Computed values

Hf2SSe3 (space group P3m1) (+1% biaxial strain in the (0001) plane) was studied in PBE+D3(BJ), where its mean atomic volume equals 24 Å³/atom.
Within PBE+D3(BJ), rock-salt cesium chloride (space group Fm-3m, no. 225) is found to have a mean atomic volume of 42 Å³/atom. When it is measured, the volume is 43.24 Å³/atom (diffraction).